DFT results

* HfTi<sub>2</sub>PdNi<sub>3</sub>P<sub>4</sub> [Pm], at 4 GPa: SCAN mean density of states in a window of roughly ±0.4 eV centred on E<sub>F</sub> 0.326 states/eV per atom
* K2GeF6 [P-3m1], +2.4% biaxial strain in the (0001) plane, other dimensions held: GGA-PBEsol lowest zone-centre optic mode frequency (negative when imaginary) 50.42 cm^-1, one-third of the trace of the high-frequency dielectric tensor 2.059, orientationally averaged refractive index in the long-wavelength limit 1.435, linear birefringence (e-ray index minus o-ray index) -0.015; vs measured: unstrained K2GeF6 (P-3m1): refractive index 1.383 (single crystal, at 589 nm, in the basal plane)
* HfSn<sub>2</sub>Se<sub>6</sub> [C2/m]: optPBE-vdW formation energy per atom -0.6 eV atom⁻¹
* Cs<sub>3</sub>MnO<sub>4</sub> [I-42m], using the Cs<sub>3</sub>ReO<sub>4</sub> cell parameters: PBEsol+SOC highest spin magnetic moment among all atomic sites 1.575 Bohr magnetons, magnitude of the largest atomic orbital magnetic moment 0.034 Bohr magnetons
* A15 V<sub>3</sub>Pb: r²SCAN mean density of states in a window of roughly ±0.2 eV centred on E<sub>F</sub> 1.276 states/eV per atom
* Fe<sub>7</sub>Mn<sub>3</sub>PdNi<sub>3</sub> [P4mm]: rev-vdW-DF2 (remark: doubtful) magnetic moment per atom 0.8 μB per atom
* TiCo [Pm-3m], +1% biaxial strain in the (110) plane: GGA-PBEsol density 6.913 g/cm³, avg. NN distance r<sub>NN</sub> 2.537 Å, shortest bond length from Co to its first coordination sphere 2.537 Å, d<sub>max</sub> from Co to its first coordination shell 2.572 Å, lattice strain perpendicular to the (110) planes -1.047 %
* Cd<sub>3</sub>Be<sub>2</sub>Se<sub>5</sub> [Imm2]: GGA-PBEsol (remark: doubtful) static k value 10
* Cd<sub>4</sub>MgHgBe<sub>2</sub>Te<sub>8</sub> [Imm2], shear strain of +1.2% between the [001] and [010] directions: PBE0 calculated energy gap 2.3 eV
* Cu2ZnSiTe4 [Aem2]: HSE mean density of states in a window of roughly ±0.4 eV centred on E<sub>F</sub> 0.100 states/eV per atom
* MnIrCoGe [F-43m]: HSE calculated energy gap 0.0 eV
* TaNbAl<sub>6</sub> [Amm2]: r²SCAN formation energy per atom -0.4 eV atom⁻¹
* CaCdOS [P6<sub>3</sub>mc]: GGA-PBEsol (remark: without LO-TO splitting) highest-frequency Γ mode without LO–TO splitting 539 cm^-1
* Sc<sub>2</sub>GeSe<sub>4</sub> [Fd-3m]: GGA-PBEsol (remark: without LO-TO splitting) highest-frequency Γ mode without LO–TO splitting 274 cm^-1
* TiV<sub>2</sub>NbO<sub>8</sub> [C222]: SevenNet-l3i5 (machine-learned potential) volume per atom 12 A^3/atom
* LiHfIrSn [F-43m]: GGA-PBEsol lowest zone-centre optic mode frequency (negative when imaginary) 150.7 cm^-1, one-third of the trace of the high-frequency dielectric tensor 15.95, orientationally averaged refractive index in the long-wavelength limit 3.994, linear birefringence (e-ray index minus o-ray index) 0.000
* AgAlTiTe4 [I-4], on the lattice of AgAlSnTe4: r²SCAN calculated energy gap 0.9 eV
* YPo [R-3m]: optB86b-vdW+U+SOC calculated energy gap 0.0 eV
* Hf<sub>2</sub>Zr<sub>4</sub>CoSn<sub>2</sub> [Amm2]: r²SCAN bulk elastic modulus 120 GPa
* TaW<sub>7</sub> [P4/mmm], +1% equibiaxial strain in (100): LAK mean density of states in a window of roughly ±0.2 eV centred on E<sub>F</sub> 0.304 states/eV per atom
* Cd2SnS3 [P-3m1]: GGA-PBEsol volume per atom 21 A^3/atom
* Sc<sub>3</sub>CoGa<sub>3</sub>Ge<sub>2</sub> [P-62m], uniaxial strain ε = -1.5% along [1-100]: HSE volume per atom 17 A^3/atom
* In<sub>2</sub>Al<sub>5</sub>P<sub>5</sub>Sb<sub>2</sub> [R3m]: r²SCAN electron effective mass m* 0.39 m₀
* SbTiO3 [R3m]: MACE-MPA-0 (machine-learned potential) (remark: without LO-TO splitting) highest-frequency Γ mode without LO–TO splitting 439 cm^-1
* HfMo<sub>2</sub>Se<sub>4</sub>Te<sub>2</sub> [Cm]: optB88-vdW mean density of states in a window of roughly ±0.2 eV centred on E<sub>F</sub> 0.468 states/eV per atom
* Ti<sub>8</sub>Re [I4/mmm]: GGA-PBEsol (remark: without LO-TO splitting) highest-frequency Γ mode without LO–TO splitting 269 cm^-1
* SnGe<sub>2</sub>Si<sub>13</sub> [P-42m]: GGA-PBEsol volume per atom 21 A^3/atom
* C<sub>18</sub>H<sub>16</sub>N<sub>2</sub>O<sub>4</sub> [P-1]: rVV10 volume per atom 9 A^3/atom; vs measured: volume 9.92 Å³/atom (293 K, diffraction)
* body-centered cubic niobium, uniaxial strain ε = -3% along [001]: r²SCAN mean density of states in a window of roughly ±0.2 eV centred on E<sub>F</sub> 1.483 states/eV per atom, average v<sub>F</sub> 5.619 10⁵ m/s, total energy per atom referenced to zero strain 7.114 meV/atom, applied uniaxial stress (σ > 0 for tension) -4.055 GPa
* Ag<sub>3</sub>Ni [P4/mmm]: r²SCAN mean density of states in a window of roughly ±0.2 eV centred on E<sub>F</sub> 0.559 states/eV per atom, average v<sub>F</sub> 5.395 10⁵ m/s
* BiPTe<sub>2</sub>S<sub>4</sub> [P1]: ωB97X calculated min. direct gap 6.466 eV
* KHgTlCl<sub>6</sub> [P312]: HSE bulk elastic modulus 15 GPa